Computed values

Crystal	Symmetry	measured	Functional	Remark	Result
MgBe2Te3	No. 9	-	DFT (r2SCAN)	-	r2SCAN phonon thermal conductivity in the a direction at 300 K from Boltzmann transport theory 16.04 W/mK; phonon thermal conductivity along b at 300 K from r²SCAN Boltzmann transport calculations 14.87 W/mK; lattice thermal conductivity along the c axis at 300 K (BTE, r2SCAN) 15.68 W/mK; cutoff MFP giving half of the total lattice thermal conductivity at 300 K by the BTE with the r2SCAN meta-GGA 135.9 nm; average LTC at 300 K excluding isotope scattering, from r2SCAN Boltzmann transport calculations 17.51 W/mK; proportion of heat-carrying phonon scattering due to four-phonon interactions in an r2SCAN BTE calculation at 300 K 9.1 %
PbGe3Te4	No. 160	-	r²SCAN+rVV10	-	r2SCAN phonon thermal conductivity in the a direction at 300 K from Boltzmann transport theory 1.59 W/mK; phonon thermal conductivity along b at 300 K from r²SCAN Boltzmann transport calculations 1.59 W/mK; lattice thermal conductivity along the c axis at 300 K (BTE, r2SCAN) 1.40 W/mK; cutoff MFP giving half of the total lattice thermal conductivity at 300 K by the BTE with the r2SCAN meta-GGA 9.4 nm; average LTC at 300 K excluding isotope scattering, from r2SCAN Boltzmann transport calculations 1.54 W/mK; proportion of heat-carrying phonon scattering due to four-phonon interactions in an r2SCAN BTE calculation at 300 K 15.8 %
Mg2ZnO3	No. 164	-	DFT (r2SCAN)	-	r2SCAN phonon thermal conductivity in the a direction at 300 K from Boltzmann transport theory 14.30 W/mK; phonon thermal conductivity along b at 300 K from r²SCAN Boltzmann transport calculations 14.30 W/mK; lattice thermal conductivity along the c axis at 300 K (BTE, r2SCAN) 8.92 W/mK; cutoff MFP giving half of the total lattice thermal conductivity at 300 K by the BTE with the r2SCAN meta-GGA 12.8 nm; average LTC at 300 K excluding isotope scattering, from r2SCAN Boltzmann transport calculations 12.98 W/mK; proportion of heat-carrying phonon scattering due to four-phonon interactions in an r2SCAN BTE calculation at 300 K 9.3 %
LaZrO2N	Pnma	-	DFT (r2SCAN)	-	r2SCAN phonon thermal conductivity in the a direction at 300 K from Boltzmann transport theory 3.08 W/mK; phonon thermal conductivity along b at 300 K from r²SCAN Boltzmann transport calculations 4.19 W/mK; lattice thermal conductivity along the c axis at 300 K (BTE, r2SCAN) 3.46 W/mK; cutoff MFP giving half of the total lattice thermal conductivity at 300 K by the BTE with the r2SCAN meta-GGA 25.5 nm; average LTC at 300 K excluding isotope scattering, from r2SCAN Boltzmann transport calculations 3.59 W/mK; proportion of heat-carrying phonon scattering due to four-phonon interactions in an r2SCAN BTE calculation at 300 K 10.6 %
GeSb2Te4	R3m	GeSb2Te4 (alloy, R-3m): thermal conductivity 1.4 W/(m K) (in the basal plane, 300 K, less the electrons' part, total conductivity less Wiedemann-Franz electronic part), thermal conductivity 0.4 W/(m K) (along c, 300 K, less the electrons' part, total conductivity less Wiedemann-Franz electronic part)	r²SCAN+D4	-	r2SCAN phonon thermal conductivity in the a direction at 300 K from Boltzmann transport theory 1.78 W/mK; phonon thermal conductivity along b at 300 K from r²SCAN Boltzmann transport calculations 1.78 W/mK; lattice thermal conductivity along the c axis at 300 K (BTE, r2SCAN) 0.46 W/mK; proportion of heat-carrying phonon scattering due to four-phonon interactions in an r2SCAN BTE calculation at 300 K 8.2 %; cutoff MFP giving half of the total lattice thermal conductivity at 300 K by the BTE with the r2SCAN meta-GGA 10.2 nm; average LTC at 300 K excluding isotope scattering, from r2SCAN Boltzmann transport calculations 1.35 W/mK
Bi4ZnO9	P2/c	-	DFT (r2SCAN)	-	r2SCAN phonon thermal conductivity in the a direction at 300 K from Boltzmann transport theory 1.54 W/mK; phonon thermal conductivity along b at 300 K from r²SCAN Boltzmann transport calculations 1.54 W/mK; lattice thermal conductivity along the c axis at 300 K (BTE, r2SCAN) 1.74 W/mK; cutoff MFP giving half of the total lattice thermal conductivity at 300 K by the BTE with the r2SCAN meta-GGA 13.2 nm; average LTC at 300 K excluding isotope scattering, from r2SCAN Boltzmann transport calculations 1.60 W/mK; proportion of heat-carrying phonon scattering due to four-phonon interactions in an r2SCAN BTE calculation at 300 K 9.2 %
BiScTeO6	P-31c	-	DFT (r2SCAN)	-	r2SCAN phonon thermal conductivity in the a direction at 300 K from Boltzmann transport theory 3.71 W/mK; phonon thermal conductivity along b at 300 K from r²SCAN Boltzmann transport calculations 3.71 W/mK; lattice thermal conductivity along the c axis at 300 K (BTE, r2SCAN) 3.32 W/mK; cutoff MFP giving half of the total lattice thermal conductivity at 300 K by the BTE with the r2SCAN meta-GGA 15.0 nm; average LTC at 300 K excluding isotope scattering, from r2SCAN Boltzmann transport calculations 3.59 W/mK; proportion of heat-carrying phonon scattering due to four-phonon interactions in an r2SCAN BTE calculation at 300 K 7.9 %
zinc orthostannate	No. 62	-	DFT (r2SCAN)	-	r2SCAN phonon thermal conductivity in the a direction at 300 K from Boltzmann transport theory 4.38 W/mK; phonon thermal conductivity along b at 300 K from r²SCAN Boltzmann transport calculations 6.69 W/mK; lattice thermal conductivity along the c axis at 300 K (BTE, r2SCAN) 7.56 W/mK; cutoff MFP giving half of the total lattice thermal conductivity at 300 K by the BTE with the r2SCAN meta-GGA 38.0 nm; average LTC at 300 K excluding isotope scattering, from r2SCAN Boltzmann transport calculations 6.41 W/mK; proportion of heat-carrying phonon scattering due to four-phonon interactions in an r2SCAN BTE calculation at 300 K 10.8 %
ZrAsTe	Immm	-	r²SCAN+rVV10	without scattering by electrons; metallic, and in good metals electrons carry most of the heat; the lattice part leaves out scattering by electrons, so may be too high	r2SCAN phonon thermal conductivity in the a direction at 300 K from Boltzmann transport theory 15.26 W/mK; phonon thermal conductivity along b at 300 K from r²SCAN Boltzmann transport calculations 7.35 W/mK; lattice thermal conductivity along the c axis at 300 K (BTE, r2SCAN) 8.76 W/mK; average LTC at 300 K excluding isotope scattering, from r2SCAN Boltzmann transport calculations 10.88 W/mK; highest principal lattice thermal conductivity (LTC) at 300 K from an r2SCAN phonon BTE calculation 15.26 W/mK
palladium sulfide	No. 131	-	DFT (r2SCAN)	without scattering by electrons	r2SCAN phonon thermal conductivity in the a direction at 300 K from Boltzmann transport theory 45.13 W/mK; phonon thermal conductivity along b at 300 K from r²SCAN Boltzmann transport calculations 45.13 W/mK; lattice thermal conductivity along the c axis at 300 K (BTE, r2SCAN) 35.67 W/mK; average LTC at 300 K excluding isotope scattering, from r2SCAN Boltzmann transport calculations 46.04 W/mK; highest principal lattice thermal conductivity (LTC) at 300 K from an r2SCAN phonon BTE calculation 45.13 W/mK
CsYHgSe3	No. 63	-	DFT (r2SCAN)	-	r2SCAN phonon thermal conductivity in the a direction at 300 K from Boltzmann transport theory 1.29 W/mK; phonon thermal conductivity along b at 300 K from r²SCAN Boltzmann transport calculations 0.37 W/mK; lattice thermal conductivity along the c axis at 300 K (BTE, r2SCAN) 0.90 W/mK; cutoff MFP giving half of the total lattice thermal conductivity at 300 K by the BTE with the r2SCAN meta-GGA 6.6 nm; average LTC at 300 K excluding isotope scattering, from r2SCAN Boltzmann transport calculations 0.86 W/mK; proportion of heat-carrying phonon scattering due to four-phonon interactions in an r2SCAN BTE calculation at 300 K 17.3 %
Ga2GeSe	No. 122	-	r²SCAN+rVV10	-	r2SCAN phonon thermal conductivity in the a direction at 300 K from Boltzmann transport theory 10.82 W/mK; phonon thermal conductivity along b at 300 K from r²SCAN Boltzmann transport calculations 10.82 W/mK; lattice thermal conductivity along the c axis at 300 K (BTE, r2SCAN) 10.25 W/mK; cutoff MFP giving half of the total lattice thermal conductivity at 300 K by the BTE with the r2SCAN meta-GGA 92.8 nm; average LTC at 300 K excluding isotope scattering, from r2SCAN Boltzmann transport calculations 10.91 W/mK; proportion of heat-carrying phonon scattering due to four-phonon interactions in an r2SCAN BTE calculation at 300 K 10.0 %
ordered Mg0.5Zn0.5Te0.5Se0.5	No. 156	-	DFT (r2SCAN)	-	r2SCAN phonon thermal conductivity in the a direction at 300 K from Boltzmann transport theory 14.95 W/mK; phonon thermal conductivity along b at 300 K from r²SCAN Boltzmann transport calculations 14.95 W/mK; lattice thermal conductivity along the c axis at 300 K (BTE, r2SCAN) 10.68 W/mK; cutoff MFP giving half of the total lattice thermal conductivity at 300 K by the BTE with the r2SCAN meta-GGA 117.0 nm; average LTC at 300 K excluding isotope scattering, from r2SCAN Boltzmann transport calculations 14.20 W/mK; proportion of heat-carrying phonon scattering due to four-phonon interactions in an r2SCAN BTE calculation at 300 K 15.8 %
CuPtF6	No. 2	-	DFT (r2SCAN)	without scattering by spins	r2SCAN phonon thermal conductivity in the a direction at 300 K from Boltzmann transport theory 3.14 W/mK; phonon thermal conductivity along b at 300 K from r²SCAN Boltzmann transport calculations 2.97 W/mK; lattice thermal conductivity along the c axis at 300 K (BTE, r2SCAN) 3.23 W/mK; average LTC at 300 K excluding isotope scattering, from r2SCAN Boltzmann transport calculations 3.14 W/mK; highest principal lattice thermal conductivity (LTC) at 300 K from an r2SCAN phonon BTE calculation 3.44 W/mK
RbPt2Se3	No. 166	-	DFT (r2SCAN)	-	r2SCAN phonon thermal conductivity in the a direction at 300 K from Boltzmann transport theory 3.24 W/mK; phonon thermal conductivity along b at 300 K from r²SCAN Boltzmann transport calculations 3.24 W/mK; lattice thermal conductivity along the c axis at 300 K (BTE, r2SCAN) 0.45 W/mK; cutoff MFP giving half of the total lattice thermal conductivity at 300 K by the BTE with the r2SCAN meta-GGA 27.1 nm; average LTC at 300 K excluding isotope scattering, from r2SCAN Boltzmann transport calculations 2.40 W/mK; proportion of heat-carrying phonon scattering due to four-phonon interactions in an r2SCAN BTE calculation at 300 K 11.4 %
sanmartinite (zinc tungstate)	-	thermal conductivity 4.54 W/(m K) (along c, 300 K, steady-state longitudinal heat flow)	DFT (r2SCAN)	-	r2SCAN phonon thermal conductivity in the a direction at 300 K from Boltzmann transport theory 4.16 W/mK; phonon thermal conductivity along b at 300 K from r²SCAN Boltzmann transport calculations 2.59 W/mK; lattice thermal conductivity along the c axis at 300 K (BTE, r2SCAN) 6.36 W/mK; cutoff MFP giving half of the total lattice thermal conductivity at 300 K by the BTE with the r2SCAN meta-GGA 12.0 nm; average LTC at 300 K excluding isotope scattering, from r2SCAN Boltzmann transport calculations 4.40 W/mK; proportion of heat-carrying phonon scattering due to four-phonon interactions in an r2SCAN BTE calculation at 300 K 8.2 %